Simulation summary

With PET-OMat-S+D3(BJ) (machine-learned potential), we obtain for hexagonal ordered GaSe0.5S0.5 (P63mc) (remark: without LO-TO splitting) a highest-frequency Γ mode without LO–TO splitting of 331 cm-1. In the lab, GaSe0.5S0.5 (alloy, layered hexagonal, P63/mmc) shows a highest zone-centre phonon of 340 cm⁻¹ (Raman spectroscopy).
Calculations on rhombohedral SnCSi6 (R3m) with GFN1-xTB (tight binding) (remark: without LO-TO splitting) yield a highest-frequency Γ mode without LO–TO splitting of 503 cm-1.
With PBE+D3(BJ), we obtain for 1T-SnSe2 (at 6 GPa) (remark: without LO-TO splitting) a highest-frequency Γ mode without LO–TO splitting of 244 cm-1.
Calculations on hexagonal ordered KHgAs0.5Sb0.5 (P-6m2) with MACE-MPA-0+D3(BJ) (machine-learned potential) (remark: without LO-TO splitting) yield a highest-frequency Γ mode without LO–TO splitting of 165 cm-1.